DFT results

PBEsol run on ordered MoSe0.5S1.5, two-dimensional crystal finished: cell length a = 6.337 Å, cell length b = 10.98 Å, average distance from each atom to its closest neighbor = 2.410 Å, thickness excluding van der Waals radii = 3.439 Å, minimum distance from Se to its nearest neighbors = 2.516 Å, longest Se–neighbour distance in the first coordination sphere = 2.518 Å
PBEsol run on rhombohedral ordered Ga0.5Al0.5Sb [R3m, #160], +1% biaxial strain parallel to (0001) finished: lowest zone-centre optic mode frequency (negative when imaginary) = 43.82 cm⁻¹
PET-MAD-S 1.6 (machine-learned potential) run on NbAs [P63/mmc] finished: B_0 = 154 GPa; vs measured: NbAs (tetragonal, I41md): bulk modulus 180 GPa (high-pressure XRD)
PBE run on tetragonal TaNbSe5 [I4mm, #107] finished: density = 3.952 g cm⁻³, average distance from each atom to its closest neighbor = 2.451 Å, cell length a = 6.842 Å, length of lattice vector c = 12.00 Å, Se-site bond length averaged over the 2 nearest neighbours = 2.474 Å